DFT results

Formula & Space group & System & experiment & Method & Remark & Result \\
\hline
NbTa$_2$TiO$_8$ & Cmm2, No. 35 & - & - & PBE & - & formation enthalpy -2.73 eV/atom \\
Li2ZrTeO6 & R3 & - & - & PBE & doubtful & orientationally averaged effective hole mass (harmonic average) 2.484 m₀ \\
Zr$_3$Si$_3$N$_8$ & R3, No. 146 & [0001] axis strained uniaxially by -1% & - & PBE & - & mean lateral strain ε$_{lat}$ 0.306 % \\
MnBaO$_3$ & P6$_3$mc, No. 186 & - & - & r2SCAN & - & magnetic moment 0.60 Bohr magnetons per atom \\
ZnGeN$_2$ & R3m, No. 160 & under biaxial strain of +0.8% in the (0001) plane & - & PBEsol & - & out-of-plane strain normal to (0001) -0.418 % \\
GeF$_2$ & P2$_1$2$_1$2$_1$, No. 19 & [001] axis strained uniaxially by +1.5% & - & rev-vdW-DF2 & - & conduction-band effective mass 1.19 m₀ \\
ordered Si$_{0.5}$Ge$_{0.5}$ & P3m1, No. 156 & [1$\bar{1}$00]–[0001] shear strain: +1.5% & - & LDA & - & strain energy E$_s$ 0.709 meV atom⁻¹; shear stress τ 0.725 GPa \\
spinel In$_2$CdO$_4$ & Fd$\bar{3}$m, No. 227 & biaxially strained by +2.4% in the (001) plane, cell otherwise fixed & - & PET-MAD-S 1.6 (machine-learned potential) & - & strain energy E$_s$ 14.51 meV atom⁻¹; average in-plane normal stress (+ tensile, − compressive) 6.643 GPa \\
Sn$_3$CaSe$_2$S$_2$ & P4/mmm, No. 123 & - & - & PBEsol & - & length of lattice vector a 5.833 angstrom; unit cell dimension c 5.838 angstrom; density 5.168 g/cm³; avg. NN distance r$_{NN}$ 2.917 angstrom \\
ScGe$_2$SbSe$_5$ & P3m1, No. 156 & - & - & LDA & - & orientationally averaged effective hole mass (harmonic average) 0.619 m₀ \\
NbHfN$_2$ & P$\bar{6}$m2, No. 187 & [11$\bar{2}$0] axis strained uniaxially by +1% & - & PBEsol & - & mean atomic volume 11.0 Å3/atom \\
NbHf$_2$N$_2$ & R3m, No. 160 & - & - & PBE & - & length of lattice vector a 3.181 angstrom; unit cell dimension c 22.96 angstrom; density 11.83 g/cm³; avg. NN distance r$_{NN}$ 2.240 angstrom \\
Ni$_3$PtFe$_4$ & C2/m, No. 12 & - & - & PET-OMat-S (machine-learned potential) & - & lowest optical-branch frequency at the BZ center (negative for an imaginary mode) 116.9 1/cm \\
Co$_3$Ca$_2$NaO$_6$ & Fmmm, No. 69 & - & - & PBE+U & - & formation enthalpy -1.87 eV/atom \\
ordered Cd$_{0.25}$Zn$_{0.75}$O & P3m1, No. 156 & - & - & WC & - & mean atomic volume 12.8 Å3/atom \\
Pb2HfTiO6 & P4mm & - & - & LDA+U & - & orientationally averaged effective hole mass (harmonic average) 0.486 m₀ \\
wurtzite MgTe & - & under biaxial strain of +0.5% in the (0001) plane & - & revPBE & - & orientationally averaged effective hole mass (harmonic average) 0.426 m₀; strain energy E$_s$ 0.261 meV atom⁻¹; average in-plane normal stress (+ tensile, − compressive) 0.309 GPa \\
PtFe$_3$Na$_3$O$_8$ & R$\bar{3}$m, No. 166 & in the Na$_3$Fe$_3$NiO$_8$ lattice & - & PBEsol & - & avg. NN distance r$_{NN}$ 2.005 angstrom; average distance from the Pt site to its 6 nearest neighbors 2.002 angstrom \\
TiBi$_2$HgO$_6$ & P4mm, No. 99 & - & - & HSE06 & - & calculated lowest direct bandgap 3.318 eV \\
HgSiN$_2$ & R$\bar{3}$m, No. 166 & pressurized to 2.5 GPa & - & PET-MAD-S 1.6 (machine-learned potential) & - & enthalpy with the I$\bar{4}$2d phase taken as zero 500.7 meV atom⁻¹ \\
MoGeSi & I4mm, No. 107 & under biaxial strain of +1% in the (001) plane & - & PBE & - & length of lattice vector a 3.310 angstrom; unit cell dimension c 8.051 angstrom; density 7.404 g/cm³; avg. NN distance r$_{NN}$ 2.637 angstrom; smallest first-neighbour distance of molybdenum 2.664 angstrom; largest Mo–ligand distance in the first coordination shell 2.754 angstrom \\
Ti$_2$CO & R$\bar{3}$m, No. 166 & under biaxial strain of +2% in the (11$\bar{2}$0) plane & - & LAK & - & density of states N(E) averaged over approximately E$_F$ ± 0.2 eV 0.402 states/eV per atom \\
GaYCaO$_4$ & I4mm, No. 107 & - & - & PBE & - & length of lattice vector a 3.791 angstrom; unit cell dimension c 11.95 angstrom; density 5.079 g/cm³; avg. NN distance r$_{NN}$ 2.036 angstrom \\
rocksalt YN & Fm$\bar{3}$m, No. 225 & - & volume 14.65 Å³/atom (diffraction) & PBEsol & - & mean atomic volume 14.3 Å3/atom \\